crystal & space group & system & method & remark & result & expt. \\
\hline
LaZrNO2 & I2_12_12_1 & on the lattice of LaTiNO2 & hybrid DFT (HSE06) & - & calculated band gap 3.5 eV & unstrained LaZrNO2 (Pnma): band gap = 2.8 eV \\
Pb2CdSe3 & P-3m1 & - & DFT (LDA) & - & calculated lowest direct bandgap 0.324 eV & - \\
ordered W0.5Mo0.5 & Ama2 & +3.6% biaxial strain in the (010) plane, other dimensions held & optB88-vdW & - & calculated band gap 0.0 eV & - \\
AlB5P6 & Cm & - & PBE+SOC & - & calculated lowest direct bandgap 0.580 eV & - \\
KScPBr & R3m & - & DFT-PBE & without LO-TO splitting & highest-frequency Γ mode without LO–TO splitting 295 cm⁻¹ & - \\
B4 magnesium oxide & - & - & DFT-PBE & - & calculated lowest direct bandgap 3.517 eV & MgO (Fm-3m): band gap = 7.7 eV (direct, optical) \\
TlScTe2 & R-3m & - & DFT-PBE & - & average volume per atom 32 Å³/atom & - \\
Nb2O5 & Pmm2 & +0.5% biaxial strain in the (010) plane & DFT (LDA) & - & calculated lowest direct bandgap 1.995 eV & unstrained Nb2O5 (orthorhombic, Pbam): band gap = 3.5 eV \\
Zr4Cu4HgGe & Cmmm & - & DFT-PBEsol & - & average volume per atom 17 Å³/atom & - \\
GeC3Si6 & Cm & +2% biaxial strain in the (001) plane, other dimensions held & DFT-PBE & - & average DOS within approximately ±0.2 eV of the Fermi level 0.105 states/eV per atom & - \\
delafossite EuCuO2 & - & - & SevenNet-l3i5 (machine-learned potential) & - & E_form -1.9 eV/atom & - \\
hexagonal diamond tin & - & - & PBE+D3(BJ) & - & lowest ω_opt(Γ) (< 0 if imaginary) 24.75 cm⁻¹ & - \\
WMoS3O & P1 & - & TPSS & doubtful: the cells may differ in a second way, such as a distortion that only some of them made, so their differences needn't come from the stated change & average DOS within approximately ±0.4 eV of the Fermi level 0.329 states/eV per atom & - \\
Bi3SbTe6 & - & two-dimensional structure, +1% uniaxial strain along a shortest lattice vector & PET-MAD-S 1.6+D3(BJ) (machine-learned potential) & - & E_strain 0.449 meV atom⁻¹; uniaxial membrane stress (negative in compression) 0.430 N/m & - \\
CsCl-type iron monosilicide & - & - & DFT (LDA) & doubtful: it includes the strain energy of another functional's geometry & relative energy vs. the P213 polymorph 1.70 meV atom⁻¹ & - \\
Sc2Pb & P6_3/mmc & - & SCAN & - & average DOS within approximately ±0.2 eV of the Fermi level 1.557 states/eV per atom & - \\
InGaS2 & P63mc & - & PBE+D3(BJ) & - & electron effective mass 0.17 m_e & - \\
MgTlH3 & Pm-3m & +3% biaxial strain in the (110) plane & DFT-PBEsol & - & calculated lowest direct bandgap 2.708 eV & - \\
SnGe7S2Se6 & Pm & -1.6% biaxial strain in the (001) plane & rev-vdW-DF2 & - & electron effective mass 0.24 m_e & - \\
ordered TaS0.5Se1.5 & Cm & - & PBE+D3(BJ) & - & average volume per atom 21 Å³/atom & - \\
VTiCN & R3m & -1% uniaxial strain along [1-100] & GFN1-xTB (tight binding) & - & E_strain 0.660 meV atom⁻¹; uniaxial stress σ (positive in tension) -3.105 GPa & - \\
La2V6Co11 & R-3m & - & DFT-PBE & - & E_form 0.0 eV/atom & - \\
ZrVSi2 & Pmn2_1 & +3.6% shear strain between [001] and [010] & DFT-PBEsol & - & average DOS within approximately ±0.2 eV of the Fermi level 0.666 states/eV per atom; E_strain 6.194 meV atom⁻¹; shear stress 3.667 GPa & - \\
InAuPdBi & F-43m & - & DFT (LDA) & - & E_form 0.1 eV/atom & - \\
FeB-type hafnium monosilicide & Pnma & -1% biaxial strain in the (001) plane & DFT-PBE & - & average volume per atom 17 Å³/atom & unstrained HfSi (Pnma): volume = 16.97 Å³/atom (diffraction) \\
ordered Sc0.25Al0.75N & P3m1 & at 16 GPa & DFT-PBEsol & without LO-TO splitting & highest-frequency Γ mode without LO–TO splitting 859 cm⁻¹ & - \\
InYAl2N4 & P-42m & - & DFT-PBE & - & m_h* (harmonic average over directions) 1.384 m_e; G_H 56.99 GPa; modulus of elasticity (Hill average) 151.1 GPa; elastic tensor component C11 188.8 GPa; elastic tensor component C12 118.0 GPa & - \\
Mg3CdGe2Si2N8 & P1 & on the lattice of Mg3ZnGe2Si2N8 & DFT-PBE & - & m_h* (harmonic average over directions) 1.183 m_e & - \\
hafnium oxide (HfO2) & Pca2_1 & - & DFT (LDA) & doubtful: it includes the strain energy of another functional's geometry & relative energy vs. the P21/c polymorph 17.48 meV atom⁻¹ & - \\
Mg2FeVO6 & P4/mmm & - & DFT-PBEsol & - & mass density 4.163 g/cc; mean distance to the closest neighbouring atom 1.956 Å; cell length a 3.703 Å; unit-cell parameter c 7.311 Å; average distance from the Mg site to its 12 nearest neighbors 2.616 Å & - \\
CdAs2 & I4122 & - & HSE06@PBE & - & calculated lowest direct bandgap 1.384 eV & - \\
cubic Laves phase lanthanum dialuminide & - & - & DFT (r2SCAN) & - & mass density 4.766 g/cc; mean distance to the closest neighbouring atom 3.040 Å; cell length a 8.131 Å; average distance from the La site to its 16 nearest neighbors 3.408 Å & density = 4.74 g/cm³ (X-ray density), a = 8.145 Å (C15 Cu2Mg type) \\